crystal; symmetry; case; functional; remark; result; experiment
Fe3InSn2; P6/mmm; -; GGA-PBEsol; not the ground state; V/N 17 Å^3/atom; -
ZnIrBr6; P-3; -; DFT-LDA; -; electronic density of states near the Fermi level (within about 0.4 eV) 0.665 states/eV per atom; -
LaY4ScO9; Cm; -; WC; -; computed minimum direct band gap 3.717 eV; -
PtLi5; C2/m; -; SevenNet-0 (machine-learned potential); -; "isotropic shear modulus μ (Hill approximation) 8.96 GPa; E_Hill 24.04 GPa; Voigt-Reuss-Hill Poisson ratio ν_VRH 0.342; isotropic aggregate VP 3.124 km s⁻¹; transverse elastic wave velocity in the polycrystal 1.531 km s⁻¹; elastic Debye temperature θD 200.5 K"; -
Y2FeAl4Ge2; I4/mmm; -; GGA-PBEsol; -; computed band-gap energy 0.0 eV; -
SrCuSb2; P4/nmm; -; DFT-LDA; doubtful: it includes the strain energy of another functional's geometry; formation enthalpy -0.5 eV per atom; -
ScTaCoSi2; C2/m; biaxial ε∥ = +1%, (010) plane; r²SCAN; -; V/N 15 Å^3/atom; -
FeCoPd4Ni10; C2/m; uniaxially strained by +0.5% along [010]; EAM (force field); -; V/N 12 Å^3/atom; -
CaSr2PdO5; Immm; -; r²SCAN; -; formation enthalpy -2.2 eV per atom; -
Fe3CoPt4; C2/m; -; mBEEF; -; computed band-gap energy 0.0 eV; -
La3YAu4Si4; C2/m; -; BEEF-vdW; -; electronic density of states near the Fermi level (within about 0.4 eV) 0.517 states/eV per atom; -
In2Ga2ZnCuO8; Pm; uniaxially strained by +2% along [010]; r²SCAN; -; magnetic moment per atom 0.1 μB per atom; -
kesterite-type Cu2ZnGeS4; -; -; TASK; -; median energy of optical transitions 6.060 eV; -
TaNb2CrN4; R3m; -; PBEsol+DMFT; -; "largest persistent d-electron local moment in the paramagnet 2.460 μ_B; maximum short-time (τ = 0) d-shell moment 2.800 μ_B"; -
SbI3; P-31m; cell parameters taken from RuI3; rVV10; -; bulk modulus B0 60 GPa; -
Pb3Sb2O8; C2/m; -; rev-vdW-DF2; -; computed minimum direct band gap 1.976 eV; -
KInTe; Cmcm; -; GGA-PBEsol; -; V/N 36 Å^3/atom; -
Sn5SSe4; C2/m; external pressure of 6 GPa; GGA-PBEsol; -; "longest S bond length in the first coordination shell 2.814 angstrom; relative volume change -8.411 %"; -
Fe2Li6CuAg; Cm; -; r²SCAN; -; V/N 15 Å^3/atom; -
SiGe4; R-3m; external pressure of 3 GPa; GW (G0W0@HSE06); -; computed minimum direct band gap 1.346 eV; Si0.2Ge0.8 (hexagonal (lonsdaleite, 2H) random alloy, P63/mmc): band gap = 0.57 eV (nanostructure, 4 K, photoluminescence)
CuTa4W5; P4/mmm; -; PET-OMAD-S (machine-learned potential); without LO-TO splitting; highest phonon wavenumber at q = 0 (without LO–TO splitting) 219 cm-1; -
cubic antiperovskite Ca3GeO; Pm-3m; external pressure of 1 GPa; HSE; -; V/N 21 Å^3/atom; Ca3GeO (Pm-3m) at ambient pressure: volume = 21.14 Å³/atom (diffraction)
Ir7Cd; Fm-3m; cell parameters taken from Ir7Ga; r²SCAN; doubtful; electronic density of states near the Fermi level (within about 0.2 eV) 0.684 states/eV per atom; -
Mg2TiAl; P4/mmm; -; r²SCAN; -; "electronic density of states near the Fermi level (within about 0.2 eV) 0.542 states/eV per atom; ⟨vF⟩ 3.998 10⁵ m/s; isotropic shear modulus μ (Hill approximation) 48.66 GPa; E_Hill 119.9 GPa; single-crystal elastic constant C11 107.6 GPa; single-crystal elastic constant C12 73.69 GPa"; -